DFT results

tetragonal NaBaCdSb (space group P4/nmm, #129)
functional: GGA-PBEsol
lattice constant a: 5.533 Å
lattice constant c: 8.187 Å
density: 5.228 g/cm³
mean distance to the nearest neighbour: 3.397 Å

Sr2SI2 (space group R-3m)
functional: BEEF-vdW
formation energy: -2.07 eV/atom

trigonal Mg3Cd3S4Se2 (space group P3m1, #156)
functional: PBEsol+D3
mean electron effective mass: 0.17 m_e

orthorhombic ScTiNb2Si2 (space group Ima2, #46)
functional: r2SCAN+SOC
theoretical band gap: 0.00 eV

TaWS5 (space group C2/c), at 1.5 GPa
functional: mBEEF
density of states within about 0.4 eV of the Fermi level: 0.490 states/eV per atom

Ti3MoCo2 (space group P-3m1)
functional: MACE-MPA-0 (machine-learned potential)
remark: without LO-TO splitting
highest zone-center phonon frequency: 264 cm-1

monoclinic HfSn2Se6 (space group C2/m, #12)
functional: r2SCAN+D3(BJ)
lattice constant a: 14.05 Å
lattice constant b: 3.792 Å
lattice constant c: 9.184 Å
density: 6.276 g/cm³
mean distance to the nearest neighbour: 2.688 Å
β of the conventional cell: 105.8 °

monoclinic Pd7Al3 (space group C2/m, #12)
functional: MEAM (force field)
bulk modulus: 171 GPa

trigonal Cd2Mg4S5Se (space group P3m1, #156)
functional: r²SCAN
mean electron effective mass: 0.27 m_e

orthorhombic CdMnOS (space group Pmmn, #59), ↑↓↑↓ spin order
functional: HSE
largest spin moment on one atom: 4.312 μB

tetragonal Ca7Bi3O2 (space group I4/mmm, #139)
functional: MS-PBEl
volume: 26.4 Å³/atom

Ir4Pt6Ni2CuAu3 (space group P1)
functional: MACE-MPA-0 (machine-learned potential)
volume: 15.1 Å³/atom

rhombohedral SrPtCl6 (space group R-3m, #166)
functional: TASK
remark: doubtful
mean electron effective mass: 0.44 m_e

orthorhombic W2Nb3Ni (space group Pmmm, #47)
functional: r²SCAN
volume: 16.3 Å³/atom

rhombohedral Fe3Sn2 (space group R-3m, #166), P = 1.5 GPa
functional: r²SCAN
net magnetic moment: 1.37 μB/atom
measured: Fe3Sn2 (R-3m) at ambient pressure: net moment 1.18 μB/atom (roughly, at 5 K)

tetragonal PtCo8 (space group I4/mmm, #139)
functional: LDA
density of states within about 0.2 eV of the Fermi level: 1.159 states/eV per atom
spin polarisation near the Fermi level: -66.35 %
largest spin moment on one atom: 1.678 μB

orthorhombic Ag2SiSSe2 (space group Cmc21, #36)
functional: GGA-PBEsol
formation energy: -0.27 eV/atom

tetragonal K2CaCl4 (space group I4/mmm, #139)
functional: GGA-PBEsol
mean electron effective mass: 0.46 m_e

C4H5N3O2 (space group P1), +1% uniaxial strain along [010]
functional: LDA
theoretical band gap: 2.29 eV

orthorhombic Co2Ni3Si10 (space group Immm, #71), biaxially strained by +2.4% in the (001) plane, cell otherwise fixed
functional: GGA-PBEsol
density of states within about 0.4 eV of the Fermi level: 0.210 states/eV per atom
energy relative to the unstrained cell: 17.45 meV/atom
mean in-plane stress, positive in tension: 8.539 GPa

orthorhombic CoNi3Si8 (space group Cmmm, #65), (010) in-plane biaxial strain of +2.25%
functional: LDA
density of states within about 0.4 eV of the Fermi level: 0.210 states/eV per atom

cubic FeCo2Ga (space group Fm-3m, #225), P = 6 GPa
functional: r²SCAN
net magnetic moment: 1.27 μB/atom
measured: FeCo2Ga (Fm-3m) at ambient pressure: saturation moment per atom 1.26 μB

rhombohedral Zr5C4O (space group R-3m, #166)
functional: SevenNet-l3i5 (machine-learned potential)
shear modulus (Hill average): 101.7 GPa
Young's modulus (Hill average): 263.7 GPa
elastic constant C11: 365.4 GPa
elastic constant C12: 142.6 GPa
elastic constant C13: 142.9 GPa
elastic constant C33: 355.9 GPa

monoclinic Ga2Ge2O7 (space group C2/c, #15)
functional: mBJ
mean electron effective mass: 0.40 m_e

tetragonal Y3Ru2In (space group P4/mmm, #123)
functional: GGA-PBEsol
bulk modulus: 92 GPa

L10 FePd (space group P4/mmm), spins parallel
functional: PBEsol+SOC
net magnetic moment: 1.61 μB/atom
measured: Fe0.5Pd0.5 (alloy, Fm-3m): saturation moment per atom 1.586 μB

rhombohedral CsRb3Gd4O8 (space group R-3m, #166)
functional: HSE
bulk modulus: 81 GPa

tetragonal BaMnAs (space group P4/nmm, #129), P = 4.5 GPa
functional: GGA-PBEsol
density of states within about 0.2 eV of the Fermi level: 0.454 states/eV per atom
spin polarisation near the Fermi level: -37.22 %
elastic constant C11: 111.3 GPa
elastic constant C12: 61.87 GPa
elastic constant C13: 25.84 GPa
elastic constant C33: 22.82 GPa

tetragonal FeIr2Al4 (space group I4/mmm, #139)
functional: GGA-PBEsol
elastic constant C33: 323.2 GPa
elastic constant C44: 115.1 GPa
Poisson's ratio (Hill average): 0.265
longitudinal speed of sound in a polycrystal: 6.000 km/s
transverse speed of sound in a polycrystal: 3.395 km/s
elastic Debye temperature: 463.5 K

Ru2FeAl (space group Fm-3m), spins parallel
functional: WC
theoretical band gap: 0.00 eV

cubic Fe2MnNi (space group Fm-3m, #225)
functional: PBEsol+DMFT
largest lasting moment of a d shell in the paramagnet: 2.765 μB
largest instantaneous moment of a d shell: 3.194 μB

monoclinic In2Ga2GeO8 (space group C2/m, #12), (001) in-plane biaxial strain of -3%
functional: HSE06@PBE
theoretical smallest direct gap: 3.623 eV